Simulation summary

According to PET-MAD-S 1.6 (machine-learned potential), LaInTe₂ [#160] has an atomic volume of 38.4 Å3/atom.

According to r²SCAN, Pd₂LiCd₅ [#65] has an atomic volume of 17.8 Å3/atom.

At the SOGGA11 level, Mg₂NbIn [#123] shows an atomic volume of 20.6 Å3/atom.

According to r²SCAN, La3NiAl5 [P-62m] has an atomic volume of 22.9 Å3/atom.

At the DFT-LDA level, Al₃Ga₂NPAs₃ [#8] shows an atomic volume of 19.0 Å3/atom.

At the r²SCAN level, HfVAl [#129] shows an atomic volume of 17.2 Å3/atom.

At the optB88-vdW level, TaNb2Ti2N5 [P3m1] shows an atomic volume of 10.5 Å3/atom.

At the GFN1-xTB (tight binding) level, Al₅P₂As₂Sb [#160] shows an atomic volume of 22.1 Å3/atom.

At the SevenNet-0 (machine-learned potential) level, PbRuTeO₆ [#149] ((0001)-plane biaxial strain: +1%) shows an atomic volume of 14.8 Å3/atom.

At the r²SCAN level, BaLaTe2 [P4/mmm] shows an atomic volume of 38.3 Å3/atom.

At the GGA-PBEsol level, AuAgSb₄ [#10] shows an atomic volume of 24.4 Å3/atom.

At the LDA+SOC level, CsRbK₂BeAs₂ [#160] shows an atomic volume of 34.6 Å3/atom.

According to PET-OMAD-S (machine-learned potential), Y₂PtGa₃ [#8] has an atomic volume of 19.4 Å3/atom.

According to r2SCAN+rVV10, K2SnCl6 [P-3m1] has an atomic volume of 26.8 Å3/atom. In the lab, K2SnCl6 (P4/mnc) shows a volume of 27.61 Å³/atom (diffraction).

At the CHGNet 0.3.0 (machine-learned potential) level, Ba₂RuZnO₆ [#225] (remark: not the ground state) shows an atomic volume of 13.7 Å3/atom.

According to GGA-PBEsol, Mo₄C₂SiGe [#187] has an atomic volume of 12.8 Å3/atom.

At the MS1 level, FrInS₂ [#15] shows an atomic volume of 37.8 Å3/atom.

According to r2SCAN+D3(BJ), CdSbO₂F [#11] ((100)-plane biaxial strain: +0.5%) has an atomic volume of 15.3 Å3/atom.

According to GGA-PBEsol, CaFeCoSiP [#44] has an atomic volume of 14.1 Å3/atom.

According to r²SCAN, Ba₂CuZn [#160] has an atomic volume of 37.9 Å3/atom.

According to GGA-PBEsol, La₆Sc₂SO [#225] has an atomic volume of 29.0 Å3/atom.

At the SevenNet-0 (machine-learned potential) level, SrRuP [#129] shows an atomic volume of 25.3 Å3/atom.

At the rigid-ion Morse (force field) level, Zn₂TiGeO₆ [#146] shows an atomic volume of 9.8 Å3/atom.

According to r²SCAN, Mg2Cu3Si [R-3m] has an atomic volume of 14.0 Å3/atom.

According to SevenNet-l3i5 (machine-learned potential), MgGa [#187] has an atomic volume of 19.9 Å3/atom. Experimentally, MgGa (I41/a) has a volume of 19.16 Å³/atom (diffraction).

According to GGA-PBEsol, Pb₄SnS₃Se₂ [#44] ((100)-plane biaxial strain: -2%) has an atomic volume of 25.7 Å3/atom.

At the Stillinger-Weber (force field) level, Cd3Zn2S4Se [R3m] (-0.5% uniaxial strain along [11-20]) shows an atomic volume of 23.1 Å3/atom.

According to optB88-vdW, AgLaCu [P4/nmm] has an atomic volume of 22.8 Å3/atom.

At the GGA-PBEsol level, MnAlSn [#62] ((001)-plane biaxial strain: +1.6%) shows an atomic volume of 15.4 Å3/atom.

At the HSE level, LaScCu₂O₂Te₂ [#99] shows an atomic volume of 18.8 Å3/atom.

At the r²SCAN level, Na₄Ba₃SrAs₄ [#215] shows an atomic volume of 34.0 Å3/atom.

According to BEEF-vdW, HgZn₂SeTe₂ [#44] (uniaxial strain ε = -0.5% along [010]) has an atomic volume of 30.6 Å3/atom.